Computed values

hexagonal CdS, (11-20) surface plane, film 10.3 angstroms in thickness by PBEsol → valence band maximum below the vacuum level 6.06 eV [expt.: CdS (P63mc): ionisation energy 7.26 eV (photoemission)]
ordered Sn0.25Ge0.75Se [P2_1/m], two-dimensional structure, 2-layer by HSE06 → valence band maximum below the vacuum level 4.89 eV
OsCaSrH6 [F-43m], (110) surface plane, film 7.8 angstroms in thickness by r2SCAN → valence band maximum below the vacuum level 4.09 eV
alpha-CdSO4, (100) surface plane, film 13.1 angstroms in thickness by HSE06@PBE → valence band maximum below the vacuum level 9.00 eV
Cd2AsCl [R3m], (11-20) surface plane, film 8.8 angstroms in thickness by PBE+D3(BJ) → valence band maximum below the vacuum level 5.10 eV
α-quartz SiO2 [P3221], (0001) surface, 7.3 Å film by PBEsol → valence band maximum below the vacuum level 8.51 eV [expt.: SiO2 (amorphous): ionisation energy 9.4 eV]
GaS [R-3m], two-dimensional structure, 1 layer thick by rev-vdW-DF2 → valence band maximum below the vacuum level 6.41 eV [expt.: GaS (P63/mmc): ionisation energy 6.5 eV]
Al2AsSb [R3m], (11-20) surface, 10.5 Å film by r2SCAN → valence band maximum below the vacuum level 5.22 eV
WSSe, two-dimensional structure by rSCAN (remark: doubtful) → valence band maximum below the vacuum level 6.00 eV
ordered In0.25Ga0.25Al0.5N [Cm], (010) surface plane, film 8.1 angstroms in thickness by LAK → valence band maximum below the vacuum level 5.66 eV
BeGePAs [R3m], (11-20) surface plane, film 7.5 angstroms in thickness by LDA → valence band maximum below the vacuum level 5.18 eV
CaPbTe2 [R-3m], (11-20) surface, 6.8 Å film by PBE0@PBE → valence band maximum below the vacuum level 4.77 eV
ZnSn3O4 [Pmm2], two-dimensional structure, 2-layer by HSE06@PBE (remark: doubtful) → valence band maximum below the vacuum level 4.46 eV
BiSbS2I2 [Pmc2_1], two-dimensional structure, 2-layer by HSE06 → valence band maximum below the vacuum level 6.74 eV
3C-SiC [F-43m], (110) surface plane, hydrogen-terminated film, 13.9 Å thick by HSE06@PBE → valence band maximum below the vacuum level 5.65 eV
ordered InAs0.5Sb0.5 [Pmn2_1], (100) surface plane, film 4.5 angstroms in thickness by PBE+D4 → valence band maximum below the vacuum level 4.91 eV